First-principles data

We ran r2SCAN meta-GGA on Cu2SbNi3O8 (space group P63mc) and found that its net magnetization is 0.45 μB/atom.
As measured, unstrained ZrS (P4/nmm) has a volume of 19.88 Å³/atom (diffraction). We ran r2SCAN meta-GGA on ZrS (space group P4/nmm) ((100)-plane biaxial strain: +1%) and found that its cell volume per atom is 18.2 A^3/atom.
When Hg$_{4}$SbB$_{3}$O$_{10}$ (space group Cm) is calculated with PBE+D4, the electron effective mass m* is 1.12 m₀.
We ran DFT-LDA on TlAl$_{2}$CAs (space group P4mm) ((001)-plane biaxial strain: +1%) (remark: doubtful) and found that its density of electronic states g(E) within roughly 0.2 eV on either side of the Fermi level is 0.103 states/eV per atom.
We ran DFT (PBEsol) on YSc3Al3N7 (space group R3m) (+2.4% biaxial strain in the (0001) plane) and found that its calculated E$_{gap}$ is 0.24 eV.
We ran DFT-LDA on Al$_{2}$AsSb (space group R3m) and found that its second-order elastic constant C$_{13}$ is 34.57 GPa, its second-order elastic constant C$_{33}$ is 125.0 GPa and its second-order elastic constant C$_{44}$ is 29.94 GPa.
When TiMoC (space group I$\bar{4}$m2) is calculated with PET-OMat-S (machine-learned potential), the E$_{f}$ is -0.41 eV per atom.
Experimentally, unstrained GaN (hexagonal, P63mc) has a = 3.189, c = 5.182 Å (300 K). Experimentally, unstrained GaN (wurtzite, P63mc) has a density of 6.15 g/cm³ (300 K). We ran DFT (PBE) on wurtzite GaN (space group P6$_{3}$mc) (uniaxial strain ∥ [11$\bar{2}$0]: +1%) and found that its lattice parameter along the a axis is 3.220 Å, its c lattice constant is 5.236 Å, its ρ$_{calc}$ is 5.878 g cm⁻³, its mean NN distance is 1.969 Å, its d$_{min}$(Ga–first shell) is 1.969 Å and its longest Ga–X distance (X = first-shell neighbor) is 1.977 Å.
As measured, unstrained ZnTe (zinc blende, F-43m) has a band gap of 2.25 eV. When ZnTe (space group F-43m) (+1.2% biaxial strain in the (001) plane) is calculated with GW (G₀W₀@PBEsol), the calculated smallest direct gap is 1.781 eV.
We ran DFT (PBEsol) on HfTi$_{3}$O$_{8}$ (space group C2/m) ((100)-plane biaxial strain: +1%) (remark: doubtful) and found that its electron effective mass m* is 0.91 m₀.
We ran DFT (PBE) on Ni$_{4}$PtSi$_{3}$ (space group R3) and found that its density of electronic states g(E) within roughly 0.2 eV on either side of the Fermi level is 0.490 states/eV per atom.
When RuCo5Cu (space group P-6m2) (+1.2% shear strain between [0001] and [1-100]) is calculated with DFT (PBE), the density of electronic states g(E) within roughly 0.4 eV on either side of the Fermi level is 1.073 states/eV per atom, the spin polarization near the Fermi level is -37.54 %, the largest local magnetic moment (spin contribution) is 1.659 μ_B, the elastic strain energy is 0.391 meV per atom and the shear stress is 0.909 GPa.
When Sn$_{2}$Si$_{4}$C$_{3}$Ge$_{3}$ (space group Cm) ((010)-plane biaxial strain: +2.4%) is calculated with DFT-LDA, the density of electronic states g(E) within roughly 0.4 eV on either side of the Fermi level is 0.206 states/eV per atom.
When LuGaSn (space group Imma) is calculated with DFT (PBE), the cell volume per atom is 23.2 A^3/atom.
When YSc$_{2}$AlN$_{4}$ (space group R3m) is calculated with DFT (PBE) (remark: doubtful: the gap is so narrow that the bands may be inverted), the electron effective mass m* is 0.27 m₀.
We ran DFT (PBE) on Ti$_{4}$Ni$_{3}$P$_{8}$ (space group P$\bar{4}$m2) ((001)-plane biaxial strain: -0.8%) and found that its density of electronic states g(E) within roughly 0.4 eV on either side of the Fermi level is 0.462 states/eV per atom, its elastic strain energy is 1.710 meV per atom and its average in-plane stress (tensile positive) is -2.000 GPa.